Calculated properties

When rhenium(VI) fluoride in R-3 (under 4 GPa pressure) is calculated with PBEsol+SOC (remark: doubtful: the result may owe much to the strain of another method's geometry), the computed energy gap is 0.00 eV.

When Cd6S5Te in R3 (+1% uniaxial strain parallel to [1-100]) is calculated with GLLB-SC, the computed energy gap is 1.93 eV.

When Pb4SnSe5 in R-3m (under 4.5 GPa pressure) is calculated with GW (G₀W₀@r2SCAN) (remark: doubtful: the gap is so narrow that the bands may be crossed or inverted), the computed energy gap is 0.07 eV.

We ran LDA on MnSb4Se7 in C2/m (↑↑↓ spin order) and found that its computed energy gap is 0.00 eV.

When RbBaAs in P-62m is calculated with HSE, the computed energy gap is 0.90 eV.

We ran HSE on RbAlP in C2/m (-1.6% uniaxial strain parallel to [010]) and found that its computed energy gap is 1.30 eV.

We ran HSE on Mg2HgZnS4 in I-42m (+2.25% shear strain between [100] and [001]) and found that its computed energy gap is 2.78 eV.

When Sr3Cu2Zn2As4 in P-3m1 (+2.4% biaxial strain in the (0001) plane) is calculated with HSE (remark: doubtful), the computed energy gap is 0.36 eV.

As measured, Hg2GeTe4 (I-4) has a band gap of 0.4 eV (polycrystal, Goldsmid-Sharp estimate from the measured Seebeck maximum). We ran SCAN0 on Hg2GeTe4 in I-42m and found that its computed energy gap is 1.72 eV.

When CsCl-type CoGa (under biaxial strain of -1.5% in the (111) plane) is calculated with r²SCAN, the computed energy gap is 0.00 eV.

When CrPt6Pb in P4/mmm is calculated with GGA-PBEsol, the computed energy gap is 0.00 eV.

When In3Ga3NSb5 in Pmm2 is calculated with HSE, the computed energy gap is 0.00 eV.

When unstrained Au (Fm-3m) is measured, the band gap is 0 eV (a metal, no gap). When gold in Fm-3m (under uniaxial strain of +2.4% in the [110] direction, other dimensions fixed) is calculated with MS1, the computed energy gap is 0.00 eV.

We ran GGA-PBEsol on La4Y3AlO12 in P-1 (under biaxial strain of +2.4% in the (100) plane) and found that its computed energy gap is 4.09 eV.

When SiC (α (hexagonal), P63mc) is measured, the band gap is 3.0 eV. We ran AM05 on 21H-carborundum and found that its computed energy gap is 1.50 eV.

When MgLuCu2 in Fm-3m is calculated with r²SCAN, the computed energy gap is 0.00 eV.

When Fe9Ge in C2/m (+0.8% uniaxial strain along [001]) is calculated with GGA-PBEsol, the computed energy gap is 0.00 eV.

We ran SOGGA on Ca2Ni6Cu3Ag in Imm2 (-1.5% uniaxial strain along [001]) and found that its computed energy gap is 0.00 eV.

When NaCl-type chromium monocarbide is calculated with r²SCAN, the computed energy gap is 0.00 eV.

As measured, ZrO2 (Fm-3m) has a band gap of 5.8 eV (cubic fluorite, indirect). We ran r²SCAN on cubic zirconium(IV) oxide in Fm-3m and found that its computed energy gap is 3.93 eV.

When Nb2Au4Cd3 in P-3m1 (in the Zr2Au4Cd3 lattice) is calculated with GGA-PBEsol, the computed energy gap is 0.00 eV.

We ran GGA-PBEsol on PdNi2Ag2In in P3m1 and found that its computed energy gap is 0.00 eV.

When Cd3N2 in C2/m (on the lattice of Ca3N2) is calculated with LDA, the computed energy gap is 0.00 eV.

When C7H6P2 in P21 is calculated with DSH, the computed energy gap is 4.23 eV.

In experiments on unstrained AgAlTe2 (chalcopyrite, I-42d), the band gap is 2.27 eV (direct). When AgAlTe2 in I-42d (+3% biaxial strain in the (100) plane) is calculated with HSEsol, the computed energy gap is 1.86 eV.

As measured, unstrained BeTe (F-43m) has a band gap of 2.8 eV. We ran LDA+SOC on beryllium telluride in F-43m (under biaxial strain of +0.8% in the (111) plane) and found that its computed energy gap is 1.54 eV.

We ran HSE on MgHg3STe3 in Pmm2 and found that its computed energy gap is 0.49 eV.

Measurements on unstrained Ne (Fm-3m) find a band gap of 21.7 eV (exciton series limit in absorption and reflection). We ran HSE06+D3 on Ne in Im-3m (+1% biaxial strain in the (001) plane) and found that its computed energy gap is 14.69 eV.

When Pt2CoPdNi4Si4 in Amm2 is calculated with HSEsol, the computed energy gap is 0.00 eV.

We ran HISS+SOC on Sc2AuAl in P4/mmm and found that its computed energy gap is 0.00 eV.

When WPbS2Se2 in P3m1 (on the lattice of WSnS2Se2) is calculated with rev-vdW-DF2, the computed energy gap is 0.00 eV.

We ran DD-r2SCANH on Rb3MnO4 in I-42m (under 2 GPa pressure) and found that its computed energy gap is 5.60 eV.